formula & symmetry & system & method & remark & result & experiment \\
\hline
NiCu & Pm-3m & - & r²SCAN & doubtful: it includes the strain energy of another functional's geometry & ΔH$_f$ 0.13 eV/atom & - \\
cubic ZrSiO$_4$ & F$\bar{4}$3m & - & r²SCAN & - & mean atomic volume 23.3 A^3/atom & ZrSiO4 (I41/amd): volume 10.94 Å³/atom (diffraction) \\
orthorhombic BiAlAg$_6$ & Pmm2 & -0.75% uniaxial strain along [010] & revPBE & - & theoretical VBM–CBM gap 0.00 eV & - \\
tetragonal PtMnSb & P4/nmm & - & LDA & - & total magnetic moment per atom 1.24 μB per atom & PtMnSb (C1b, F-43m): saturation moment per atom 1.38 μB \\
rhombohedral Ga$_3$AlMg$_2$O$_8$ & R$\bar{3}$m & - & SevenNet-l3i5 (machine-learned potential) & - & elastic modulus C$_{44}$ 66.20 GPa; ν$_H$ 0.302; v$_L$ (polycrystal) 7.567 km/s; isotropic aggregate V$_S$ 4.028 km/s; Debye temperature Θ$_D$ from the average sound velocity 611.2 K & - \\
KZnAs & P63/mmc & - & revPBE & - & theoretical VBM–CBM gap 0.55 eV & - \\
MnZn2O3 & Cm & - & LDA & - & ΔH$_f$ -1.63 eV/atom & - \\
Pb2ZrTiO6 & I4/m & +1% biaxial strain in the (110) plane & PBEsol & doubtful & directionally averaged hole effective mass (harmonic mean) 0.473 m_0 & - \\
α-quartz SiO$_2$ & - & -3% uniaxial strain along [1-100] & non-SCC DFTB (tight binding) & - & E$_{strained}$ − E$_{unstrained}$ 2.234 meV/atom; tension-positive uniaxial stress -1.959 GPa & - \\
Ca2PCl & P3m1 & - & PBEsol & - & crystal density 2.196 g/cm^3; mean NN distance 2.779 Å; unit-cell edge length a 4.215 Å; c 7.205 Å; mean distance d$_{avg}$ of the 6 nearest atoms from the P site 2.816 Å & - \\
Bi2Te & P-3m1 & +1.5% biaxial strain in the (0001) plane, other dimensions held & LDA & - & E$_{strained}$ − E$_{unstrained}$ 4.475 meV/atom; mean in-plane stress σ$_∥$ (positive = tensile) 1.356 GPa & - \\
cubic Zn$_2$PdAu & Fm$\bar{3}$m & - & MACE-MPA-0 (machine-learned potential) & - & mean atomic volume 15.3 A^3/atom & - \\
WSSe & P-3m1 & +0.75% uniaxial strain along [11-20] & RPBE & - & theoretical VBM–CBM gap 0.75 eV & WSSe (P3m1): optical gap 1.84 eV (film, 1 layer, photoluminescence band centre) \\
TiVO4 & I-4m2 & at 4 GPa & PBEsol & - & unit-cell edge length a 3.737 Å; c 9.162 Å; crystal density 4.226 g/cm^3; mean NN distance 1.899 Å; shortest center-to-vertex distance in the O coordination polyhedron 1.892 Å; d$_{max}$ from O to its first coordination shell 1.994 Å & - \\
orthorhombic RhGd$_2$As$_3$ & Pnma & - & PBE+U & - & ΔH$_f$ -0.98 eV/atom & - \\
trigonal ZrTe$_2$ & P$\bar{3}$m1 & on the lattice of TiTe2 & PBE+D3(BJ) & doubtful & out-of-plane (c-axis) ρλ product 44.90 10⁻¹⁶ Ω m² & - \\
B1 HfN & - & - & PBE & - & average DOS within approximately ±0.4 eV of the Fermi level 0.301 states/eV per atom; largest normal-mode wavenumber at the simulation cell's Brillouin-zone center 491.8 cm⁻¹ & - \\
rhombohedral LuY$_3$O$_6$ & R3 & +3.6% biaxial strain in the (0001) plane & PBE & - & (0001) out-of-plane strain -3.176 % & - \\
rhombohedral GaBiO$_3$ & R3c & -2.25% biaxial strain in the (0001) plane & PBEsol & - & directionally averaged hole effective mass (harmonic mean) 1.574 m_0; E$_{strained}$ − E$_{unstrained}$ 14.27 meV/atom; mean in-plane stress σ$_∥$ (positive = tensile) -8.336 GPa & - \\
orthorhombic Nb$_4$C$_3$N & Fmm2 & - & PET-OMat-S (machine-learned potential) & - & mean atomic volume 11.6 A^3/atom & - \\
hexagonal GaN & P6$_3$/mmc & - & LDA & - & mean atomic volume 9.5 A^3/atom & GaN (P63mc): volume 11.52 Å³/atom (diffraction) \\
NiGe & P63/mmc & - & r²SCAN & - & incompressibility 154 GPa & - \\
tetragonal AlTlNi$_2$ & P4/mmm & - & MACE-MPA-0 (machine-learned potential) & - & incompressibility 127 GPa & - \\
orthorhombic PtGe & - & +2% uniaxial strain along [010] & PBE & - & unit-cell edge length a 5.784 Å; b lattice parameter 3.818 Å; c 6.144 Å; crystal density 13.11 g/cm^3; mean NN distance 2.509 Å; shortest center-to-vertex distance in the Pt coordination polyhedron 2.509 Å & PtGe (Pnma): a = 5.75, b = 3.72, c = 6.11 Å (powder, X-ray diffraction, on the paper's own axes) \\